Computed values

bismuth scandate in P3m1 was studied in DFT (LDA), where its ε∞ (isotropic average) equals 6.989.
Within LAK, FePtNi2 in P2/m is found to have a magnetization M of 1.28 μB per atom.
AuIn2Sb2 in P-1 was studied in PET-OMAD-S (machine-learned potential), where its mean atomic volume equals 24.6 Å^3/atom.
ZrSnGe4Si2O16 in Cm (uniaxial strain ε = -2.4% along [001]) was studied in SevenNet-0 (machine-learned potential), where its strain-induced change in total energy equals 4.934 meV per atom and its applied uniaxial stress (σ > 0 for tension) equals -6.499 GPa.
Within DFT-PBEsol, PdAg3Cu2Sn2 in Pm (+1% (100) biaxial strain) is found to have a mean atomic volume of 16.5 Å^3/atom.
WN in P63mc was studied in DFT-PBEsol, where its lowest zone-centre optic mode frequency (negative when imaginary) equals 83.34 1/cm.
Within PET-OMAD-S (machine-learned potential), Na4HgTl3 in P-4m2 is found to have a lowest zone-centre optic mode frequency (negative when imaginary) of 15.33 1/cm.
Ba3BPO7 in P63mc (uniaxial strain ε = +0.75% along [0001]) was studied in DFT-r2SCAN, where its calculated minimum direct energy gap equals 3.861 eV.
Within rigid-ion Morse (force field), magnesium orthostannate in P-3m1 is found to have a mean atomic volume of 12.4 Å^3/atom.
Ba4HfCr3O12 in Cmmm was studied in PBE+U, where its maximum local spin moment equals 2.240 μB.
Within r2SCAN+D3(BJ), tetragonal bismuth oxide bromide in P4/nmm (uniaxial strain ε = +0.75% along [100]) is found to have a mean atomic volume of 21.0 Å^3/atom. In the lab, unstrained BiOBr (P4/nmm) shows a volume of 20.64 Å³/atom (diffraction).
Within MEAM (force field), fcc Ca in Fm-3m (-3% uniaxial strain along [001], other dimensions held) is found to have a strain-induced change in total energy of 2.978 meV per atom and an applied uniaxial stress (σ > 0 for tension) of -0.746 GPa.
Within MACE-MPA-0+D3(BJ) (machine-learned potential), Mg2SiGeO6 in R3 (+1.5% (0001) biaxial strain) is found to have a strain-induced change in total energy of 6.219 meV per atom and an average in-plane stress (tensile positive) of 6.981 GPa.
TiSi5N8 in I-4 was studied in MACE-MPA-0 (machine-learned potential), where its single-crystal elastic constant C44 equals 136.8 GPa.
Ga2AlAs2Sb in I-4m2 (+0.5% (001) biaxial strain) was studied in DFT-PBEsol, where its mean atomic volume equals 24.8 Å^3/atom.
Within r2SCAN+D3(BJ), germanium(IV) sulfide in P42/nmc (remark: without LO-TO splitting) is found to have a highest Γ-point phonon frequency of 473 1/cm.
Within DFT-PBEsol, HfNb3Si3Ge in Pm (uniaxial strain ε = +0.5% along [010]) is found to have a DOS near EF (about ±0.2 eV) of 0.554 states/eV per atom, a strain-induced change in total energy of 0.226 meV per atom and an applied uniaxial stress (σ > 0 for tension) of 0.830 GPa.
Within PW91, rutile stannic oxide (+3% (001) biaxial strain) is found to have a lowest zone-centre optic mode frequency (negative when imaginary) of 93.14 1/cm.
Within DFT-PBE, Mg2Ag3In3 in P-6m2 is found to have a mean atomic volume of 21.0 Å^3/atom.
GaAlB2N4 in Cm was studied in TPSS (remark: doubtful: it includes the strain energy of another functional's geometry), where its enthalpy of formation equals -0.75 eV/atom.
Within GFN1-xTB (tight binding), rutile-type ruthenium(IV) oxide (-1.2% (001) biaxial strain) is found to have a mean atomic volume of 10.4 Å^3/atom. Experimentally, unstrained RuO2 (P42/mnm) has a volume of 10.46 Å³/atom (diffraction).
Within DFT-PBE, lead hafnate in P4mm is found to have a calculated minimum direct energy gap of 2.642 eV. In experiments on PbHfO3 (perovskite, Pbam), the band gap is 3.4 eV (optical measurement).
TiMoN2 in P-3m1 was studied in DFT-r2SCAN, where its DOS near EF (about ±0.2 eV) equals 0.266 states/eV per atom.
Within GFN1-xTB (tight binding), willemite-II silicon nitride (+2% (001) biaxial strain) is found to have a strain-induced change in total energy of 7.739 meV per atom and an average in-plane stress (tensile positive) of 5.923 GPa.
lithium beryllium silicate in C2221 (ε_biax = -1.5% in the (001) plane, all other strains zero) was studied in DFT-PBEsol, where its mean NN distance equals 1.697 angstrom, its shortest Si nearest-neighbour distance equals 1.630 angstrom and its d_max from Si to its first coordination shell equals 1.643 angstrom.
Y2Ag2V3O10 in I4/mmm was studied in PBE+U, where its maximum local spin moment equals 1.030 μB.
potassium hexafluoropalladate(IV) in Fm-3m was studied in DFT-PBEsol (remark: without LO-TO splitting), where its highest Γ-point phonon frequency equals 600 1/cm.
Within DFT (LDA), VBr2 in P-3m1 (remark: not the ground state) is found to have a GH of 16.01 GPa, a Hill Young's modulus EH of 40.79 GPa, a single-crystal elastic constant C11 of 82.18 GPa, a single-crystal elastic constant C12 of 24.24 GPa, a single-crystal elastic constant C13 of 14.85 GPa and a single-crystal elastic constant C33 of 31.39 GPa.
yttrium scandate in R32 was studied in AM05, where its enthalpy of formation equals -3.48 eV/atom.
Within DFT-PBE, TbNi3Sn2 in P-62m is found to have a lattice parameter a of 9.276 angstrom and a unit-cell parameter c of 4.255 angstrom.
Within DFT-PBE, Sc2AlGaN4 in P-1 (ordered P-1 structure with 80% unlike-atom pairs) is found to have an enthalpy of formation of -1.17 eV/atom.
TiSiC2 in P3m1 was studied in DFT-PBE, where its lattice parameter a equals 3.249 angstrom, its unit-cell parameter c equals 5.158 angstrom, its density equals 3.521 g cm⁻³, its mean NN distance equals 1.926 angstrom, its shortest C nearest-neighbour distance equals 1.889 angstrom and its d_max from C to its first coordination shell equals 2.123 angstrom.